Within r2SCAN, a 2D sheet of MnI₂ (with the lattice vectors of MgI₂) is found to have an IP of 5.8 eV.
Within PBEsol, trigonal PdPtTe₂ [P3̄m1, #164] (at 3 GPa) is found to have a density of electronic states g(E) within roughly 0.2 eV on either side of the Fermi level of 0.514 states/eV per atom.
Ta2WSi6 [C222] was studied in MACE-MPA-0 (machine-learned potential), where its E_form equals -0.4 eV/atom.
rhombohedral Co₃PdGeSi₃ [R3, #146] (-1.2% strain applied along the [0001] axis) was studied in PBE, where its V/N equals 12 A^3/atom.
hexagonal CoSb₆S₂ [P6̄2m, #189] was studied in PET-OMat-S (machine-learned potential) (remark: without LO-TO splitting), where its highest-frequency Γ mode without LO–TO splitting equals 158 cm^-1.
Li2IrZn [F-43m] was studied in PET-OMAD-S (machine-learned potential), where its bulk elastic modulus equals 97 GPa.
Within PET-OMat-S (machine-learned potential), AlB2-type ZrB₂ (+1.2% strain applied along the [112̄0] axis) is found to have a lowest optical phonon frequency at Γ (imaginary shown as negative) of 441.2 cm^-1.
Within PBE, ZrTa5C6 [P-3m1] (remark: doubtful: it includes the strain energy of another functional's geometry) is found to have an E_form of -0.7 eV/atom.
Within PBE, YAlO3 [R-3c] (+3% biaxial strain in the (0001) plane, other dimensions held) is found to have an average nearest-neighbor distance ⟨dNN⟩ of 2.020 angstrom, a distance from yttrium to the closest atom in its first coordination shell of 2.283 angstrom and a first-shell Y bond distance (max.) of 2.283 angstrom.
cubic Ti [Im3̄m, #229] was studied in optB88-vdW (remark: doubtful: the cell is unstable against strain in DFT), where its elastic tensor component C11 equals 97.19 GPa, its elastic tensor component C12 equals 115.1 GPa and its elastic tensor component C44 equals 35.94 GPa.
monoclinic ordered Bi₂S₀.₅Se₀.₅Te₂ [C2/m, #12] (at 2 GPa) was studied in GFN1-xTB (tight binding), where its V/N equals 27 A^3/atom.
Ba2Bi2Te5 [P-3m1] was studied in optB88-vdW, where its density of electronic states g(E) within roughly 0.2 eV on either side of the Fermi level equals 1.135 states/eV per atom.
Within PBE, YMn6Sn6 [P6/mmm] (+1.2% uniaxial strain along [0001]) is found to have a density of electronic states g(E) within roughly 0.4 eV on either side of the Fermi level of 0.595 states/eV per atom, a spin polarisation in the vicinity of the Fermi level of -17.93 %, a largest single-site spin moment (m_max) of 2.387 μ_B, an E_strained − E_unstrained of 1.590 meV/atom and a uniaxial stress (tension positive) of 2.456 GPa. Measurements on unstrained YMn6Sn6 (P6/mmm) find an ordered moment of 2.25 μB (for Mn, 2 K, neutron diffraction).
Within PBEsol, cubic SnTe [Pm3̄m, #221] is found to have a bulk elastic modulus of 51 GPa. Experiment gives SnTe (cubic, Fm-3m) a bulk modulus of 43.5 GPa (300 K).
A sheet of BAs was studied in r2SCAN+D3(BJ), where its mean in-plane stiffness (2D Young's modulus) equals 126.1 N/m.
Within WC, tetragonal MoCoZn₂ [P4/mmm, #123] ([001], [110] shear strain component = +6.75%) is found to have a density of electronic states g(E) within roughly 0.2 eV on either side of the Fermi level of 1.138 states/eV per atom, a mean carrier speed at the Fermi energy of 2.520 10⁵ m/s, a spin polarisation in the vicinity of the Fermi level of -53.21 % and a largest single-site spin moment (m_max) of 1.458 μ_B.
Within PBE+D3(BJ), alpha-SnO [P4/nmm, #129] ((001) plane strained biaxially by -2%) is found to have a density of electronic states g(E) within roughly 0.2 eV on either side of the Fermi level of 0.065 states/eV per atom, an E_strained − E_unstrained of 8.006 meV/atom and a mean biaxial stress (tension positive) of -3.463 GPa.
tetragonal FeCoNiAl [P4mm, #99] was studied in EAM (force field), where its V/N equals 12 A^3/atom.
Within PBEsol, CuPt-ordered InSb₀.₅As₀.₅ [R3m, #160] ((0001) plane strained biaxially by +2.4%) (remark: doubtful: the gap is so narrow that the bands may be crossed or inverted) is found to have a theoretical VBM–CBM gap of 0.0 eV. In the lab, InSb0.5As0.5 (alloy, zinc blende, F-43m) shows a band gap of 0.11 eV (film, 5 K, magneto-infrared transmission).
Within SCAN, CsPbI2Br [Pmmm] (started as P21/m) (remark: doubtful: it includes the strain energy of another functional's geometry) is found to have an E_form of -1.3 eV/atom.
Within SevenNet-l3i5 (machine-learned potential), Y3Sc2InN6 [Cm] (remark: without LO-TO splitting) is found to have a highest-frequency Γ mode without LO–TO splitting of 587 cm^-1.
Within PBE, rhombohedral MnPbO₃ [R3c, #161] (remark: not the ground state) is found to have a density of electronic states g(E) within roughly 0.4 eV on either side of the Fermi level of 0.282 states/eV per atom, a spin polarisation in the vicinity of the Fermi level of 86.11 % and a largest single-site spin moment (m_max) of 2.870 μ_B.
trigonal ScYAl₂O₆ [P3̄m1, #164] was studied in LDA, where its directional harmonic mean hole mass ⟨1/mh*⟩⁻¹ equals 1.138 mₑ.
Within LAK, rhombohedral KAsCO [R3m, #160] is found to have a theoretical VBM–CBM gap of 2.9 eV.